r2SCAN run on Th3P4-type Th3Sb4, Te substitutional on Sb, 1/16 substitution finished: a-axis length = 9.466 Å, average bond length at the dopant site (9 nearest neighbors) = 3.405 Å, change in average atomic volume = 0.028 %
HSE06 run on ferroelectric LiTaO3 in R3c finished: a-axis length = 5.139 Å, cell parameter along the c axis = 13.78 Å [lab value: a = 5.15, c = 13.77 Å (hexagonal, single crystal)]
PBEsol run on Na2H4AlO4Cl in P4/nmm finished: a-axis length = 7.554 Å, cell parameter along the c axis = 4.952 Å [lab value: a = 7.541, c = 5.059 Å (single crystal, single-crystal X-ray diffraction)]
PBEsol run on germanium disulfide (GeS2) in Pc finished: a-axis length = 6.796 Å, lattice constant b = 22.56 Å, cell parameter along the c axis = 6.797 Å, interaxial angle β in the conventional cell = 107.4 °
r2SCAN run on delta-Al3Ni2 in P-3m1, Sn substitutional on Al (11-fold site), 1/18 substitution finished: a-axis length = 4.017 Å, cell parameter along the c axis = 4.910 Å, average bond length at the dopant site (11 nearest neighbors) = 2.742 Å, change in average atomic volume = 1.565 %
HSE06+D3 run on Pd3V2S8 in P-3m1 finished: a-axis length = 7.204 Å, cell parameter along the c axis = 6.766 Å, D_calc = 3.701 g/cm3, mean distance to the closest neighbouring atom = 2.160 Å, average interlayer distance d = 6.766 Å
r2SCAN run on TaVRh6 in P4/mmm, Ti substituting for Ta, 1 in 4 finished: a-axis length = 5.400 Å, cell parameter along the c axis = 3.810 Å, average bond length at the dopant site (12 nearest neighbors) = 2.709 Å, change in average atomic volume = -0.465 %
rVV10 run on VPt4S3Se7 in Cm finished: a-axis length = 22.03 Å, lattice constant b = 3.707 Å, cell parameter along the c axis = 8.313 Å, interaxial angle β in the conventional cell = 111.6 °
r2SCAN run on AgGaSTe in Cc, Ge substitutional on Ga, 1/8 substitution finished: a-axis length = 8.552 Å, lattice constant b = 8.607 Å, cell parameter along the c axis = 6.975 Å, average bond length at the dopant site (4 nearest neighbors) = 2.586 Å, change in average atomic volume = 0.986 %
r2SCAN run on VW2MoSi8 in P4/mmm finished: a-axis length = 3.186 Å, cell parameter along the c axis = 15.60 Å
r2SCAN run on UNi4Zn in F-43m, Cu substitutional on Zn, 1/4 substitution finished: a-axis length = 6.778 Å, average bond length at the dopant site (16 nearest neighbors) = 2.831 Å, change in average atomic volume = -0.585 %
r2SCAN run on Ga2Al4P5Se in Cm, far configuration finished: a-axis length = 13.55 Å, lattice constant b = 7.789 Å, cell parameter along the c axis = 11.70 Å, closest separation of the Se atom pair = 5.487 Å
r2SCAN run on ZrPdIn5 in P4/mmm, Ni substitutional on Pd, doped with 25% nickel finished: a-axis length = 4.583 Å, cell parameter along the c axis = 7.290 Å, average bond length at the dopant site (8 nearest neighbors) = 2.685 Å, change in average atomic volume = -1.305 %
r2SCAN run on CoCuIn3 in P3m1, Sn substitutional on In (next to 3 Co and 3 Cu), 1/18 substitution finished: a-axis length = 4.424 Å, cell parameter along the c axis = 5.336 Å, average bond length at the dopant site (6 nearest neighbors) = 2.636 Å, change in average atomic volume = 0.070 %
r2SCAN run on ordered Cd0.5Zn0.5Se in R3m finished: a-axis length = 4.157 Å, cell parameter along the c axis = 41.25 Å, D_calc = 5.418 g/cm3, mean distance to the closest neighbouring atom = 2.519 Å, minimum atomic pair distance r_min = 2.442 Å
r2SCAN run on Cu2CdGeSe2Te2 in C2, Pb substitutional on Ge, 1/4 substitution finished: a-axis length = 13.08 Å, lattice constant b = 6.013 Å, cell parameter along the c axis = 6.008 Å, average bond length at the dopant site (4 nearest neighbors) = 2.793 Å, change in average atomic volume = 2.291 %